Computed values

Ag$_{2}$HgSSiTe$_{3}$ in No. 8 by PET-OMAD-S (machine-learned potential) → lowest optical-branch frequency at the BZ center (negative for an imaginary mode) 22.87 cm^-1
tungsten diarsenide in No. 194 by PBEsol → mean atomic volume 18.8 Å3/atom
BiSSbSeTe in No. 8, (100) plane strained biaxially by -1% by PET-OMat-S+D3(BJ) (machine-learned potential) → mean atomic volume 28.2 Å3/atom
Ni2HfGe2 in I4/mmm by HSE06 → theoretical electronic band gap 0.00 eV
boron arsenate in No. 216, in the BNbO$_{4}$ lattice by HISS+SOC → theoretical smallest valence-to-conduction band gap at the same k-point 4.704 eV
Mg$_{5}$Y$_{3}$ in No. 139, in the Mg$_{5}$Sc$_{3}$ lattice by r2SCAN → resistivity ρ at 300 K 42.6 micro-ohm cm
CIn$_{2}$ in No. 194 by PET-MAD-S 1.6 (machine-learned potential) → formation energy from the elements 0.68 eV/atom
InNbTa$_{2}$ in No. 123, in the Zr$_{2}$NbIn lattice by HSE06 (remark: doubtful) → average v$_{F}$ 4.008 10⁵ m/s
I$_{2}$SSr$_{2}$ in No. 166 by r²SCAN+rVV10 → theoretical smallest valence-to-conduction band gap at the same k-point 3.778 eV
Ag2Al2STe2Se in C2 by PBEsol → formation energy from the elements -0.46 eV/atom
rutile SnO2 in P42/mnm, -3% uniaxial strain along [001] by DD-RSH-CAM → theoretical electronic band gap 4.28 eV; vs experiment: unstrained SnO2 (P42/mnm): band gap = 3.5 eV (approximate)
Cd$_{6}$SeTe$_{5}$ in No. 115 by TASK → directionally averaged hole effective mass (harmonic mean) 0.276 m_e
D019 Fe3Sn in P63/mmc by r²SCAN+SOC → net magnetization 1.99 μB per atom; vs experiment: net moment = 1.7 μB/atom (at 2 K, by SQUID magnetometry, on a single crystal)
Ag$_{3}$AuPt$_{2}$ in No. 123, at p = 3 GPa by CHGNet 0.3.0 (machine-learned potential) → lowest optical-branch frequency at the BZ center (negative for an imaginary mode) 37.70 cm^-1
Ba$_{4}$F$_{2}$O$_{3}$ in No. 12 by r2SCAN → volumetric mass density 4.999 g/cc, mean nearest-neighbour distance 2.636 Å, unit-cell edge length a 13.15 Å, unit-cell parameter b 3.883 Å, lattice parameter c 9.949 Å, angle between the a and c axes of the conventional cell 123.8 degrees
AgCuHgSnS4 in I-4 by PBEsol → elastic constant C$_{44}$ 27.54 GPa, Voigt-Reuss-Hill Poisson ratio ν$_{VRH}$ 0.368, aggregate compressional wave velocity V$_{P}$ 4.047 km s⁻¹, aggregate shear-wave velocity V$_{S}$ 1.847 km s⁻¹, Debye temperature derived from elastic moduli 220.2 K
BiCo$_{4}$Mn$_{4}$Sb$_{3}$ in No. 215 by r2SCAN (remark: doubtful; without LO-TO splitting) → highest-frequency Γ mode without LO–TO splitting 241 cm^-1
Mg2ZnCd3Se2Te4 in C2 by PET-OMat-S (machine-learned potential) → mean atomic volume 32.1 Å3/atom
CSi$_{5}$Y$_{8}$ in No. 82 by r2SCAN → average DOS within approximately ±0.4 eV of the Fermi level 0.342 states/eV per atom
BaCoCuP$_{2}$ in No. 119 by r2SCAN → theoretical electronic band gap 0.00 eV
Ti2InS in R3m by HSE06 → average DOS within approximately ±0.2 eV of the Fermi level 0.529 states/eV per atom, average v$_{F}$ 3.644 10⁵ m/s
Al$_{3}$As$_{4}$In$_{2}$P in No. 119 by PET-OMAD-S (machine-learned potential) → mean atomic volume 24.3 Å3/atom
Be$_{3}$SeTe$_{3}$Zn in No. 6, (100) plane strained biaxially by +1% by r2SCAN (remark: without LO-TO splitting) → highest-frequency Γ mode without LO–TO splitting 508 cm^-1
O$_{6}$PtSSr in No. 149 by BEEF-vdW → lowest optical-branch frequency at the BZ center (negative for an imaginary mode) 120.7 cm^-1